DFT-r2SCAN predicts that Bi₂Sr₂O₂S₃ [C2/m] has a rms displacement along one axis at 298 K (Sr) of 0.102 Å, a rms displacement along one axis at 298 K (Bi) of 0.099 Å, a rms displacement along one axis at 298 K (O) of 0.100 Å and a rms displacement along one axis at 298 K (S) of 0.120 Å.
r2SCAN+rVV10 predicts that CsK2Sb [Fm-3m] has a mean on site force constant (Cs) of 20 N/m, a mean on site force constant (K) of 25 N/m and a mean on site force constant (Sb) of 37 N/m.
DFT-r2SCAN gives half-Heusler LuPtSb [F-43m] (at 300 K) a frequency below which heat is carried in 100 nm grains (50%) of 69 cm-1 and a frequency below which heat is carried in 100 nm grains (90%) of 130 cm-1.
DFT-r2SCAN predicts that full-Heusler Fe2TaAl [Fm-3m] has a highest phonon frequency of 399 cm-1, a highest longitudinal phonon frequency at gamma of 391 cm-1, a mean phonon frequency of 257 cm-1, a Debye temperature of the mean phonon frequency of 494 K, a widest phonon gap of 35 cm-1 and a zero point energy of 47.9 meV/atom.
r2SCAN+rVV10 gives CsGdZnSe3 [Cmcm] (at 300 K) a cubic forces at classical thermal displacements percent of harmonic of 21, a four phonon percent of heat carrying phonons scattering of 13 and a tunnelling percent of conductivity of 5.
r2SCAN+SOC gives holes in BaAgScF6 [P-31c] (remark: The holes are so heavy that they may hop rather than move in bands, which the calculation assumes) a Seebeck coefficient at 300 K (doping 1e+18 per cm³) of 848 μV/K, a Seebeck coefficient at 300 K (doping 1e+19 per cm³) of 649 μV/K, a Seebeck coefficient at 300 K (doping 1e+20 per cm³) of 451 μV/K and a Seebeck coefficient at 300 K (doping 1e+21 per cm³) of 252 μV/K.
r2SCAN+U predicts that NaHoNiWO6 [P21] has a volume of 11 Å³/atom. As measured, NaHoNiWO6 (P21) has a volume of 11.34 Å³/atom (300 K, diffraction).
DFT-r2SCAN gives AlSrSiH [P3m1] (remark: signs depend on the cell's orientation) a second-harmonic coefficient (d33) of 245 pm/V, a second-harmonic coefficient (d31) of 45.1 pm/V and a second-harmonic coefficient (d22) of 14.3 pm/V.
DFT-PBEsol predicts that Rh₃UB [Pm3̄m] has a current weighted mean free path at 300 K of 37 nm and a currents spin polarisation towards the majority of -48 %.
DFT-r2SCAN predicts that Ca₂PN₃ [Cmce] has a highest polar longitudinal frequency of 1111 cm-1.
r2SCAN+U+rVV10 predicts that FeTl₃Cl₅ [I422] (remark: has imaginary modes; without LO-TO splitting) has a highest zone-center phonon frequency of 304 cm-1.
r2SCAN+SOC gives positive charge carriers (holes) in aluminium thiophosphate (AlPS₄) [P222] a Seebeck coefficient at 600 K (doping 1e+18 per cm³) of 664 μV/K, a Seebeck coefficient at 600 K (doping 1e+19 per cm³) of 466 μV/K, a Seebeck coefficient at 600 K (doping 1e+20 per cm³) of 272 μV/K and a Seebeck coefficient at 600 K (doping 1e+21 per cm³) of 103 μV/K.
r2SCAN+SOC gives electron transport in Cu₂SrSiSe₄ [I222] (remark: The undoped crystal's own electrons and holes change the coefficient by 10 μV/K or more up to 10¹⁸ per cm³ at 900 K, and the second set's often at heavier doping and lower temperature too. Those values hang on the gap, and on giving electrons and holes the same relaxation time. r2SCAN usually makes a gap too narrow. HSE06 gives these bands a gap of 1.31 eV) a highest power factor over relaxation time (with a coefficient of at least 100 microvolt per K, 300 K) of 2.6 ×10¹⁰ W/(m K² s) and a highest power factor over relaxation time (with a coefficient of at least 100 microvolt per K, 600 K) of 7.0 ×10¹⁰ W/(m K² s).
DFT-r2SCAN gives samarium sesquioxide (Sm₂O₃) [P3̄m1] a vibrational free energy (50 K) of 53 meV/atom, a vibrational free energy (100 K) of 51 meV/atom, a vibrational free energy (200 K) of 39 meV/atom, a vibrational free energy (298 K) of 18 meV/atom, a vibrational free energy (600 K) of -84 meV/atom and a vibrational free energy (1000 K) of -276 meV/atom.
r2SCAN+SOC gives positive charge carriers (holes) in InAuO₂ [R3̄m] (remark: The undoped crystal's own electrons and holes change the coefficient by 10 μV/K or more up to 10¹⁸ per cm³ at 300 K, up to 10²⁰ at 600 K and up to 10²⁰ at 900 K, and the second set's often at heavier doping and lower temperature too. Those values hang on the gap, and on giving electrons and holes the same relaxation time. r2SCAN usually makes a gap too narrow. HSE06 gives these bands a gap of 0.95 eV) a Seebeck coefficient at 600 K (doping 1e+18 per cm³) of 32 μV/K, a Seebeck coefficient at 600 K (doping 1e+19 per cm³) of 123 μV/K, a Seebeck coefficient at 600 K (doping 1e+20 per cm³) of 333 μV/K and a Seebeck coefficient at 600 K (doping 1e+21 per cm³) of 184 μV/K.
DFT-r2SCAN predicts that ramsdellite-type titanium(IV) oxide has a calculated band gap of 3.0 eV. Experiment gives TiO2 (anatase, I41/amd) a band gap of 3.2 eV.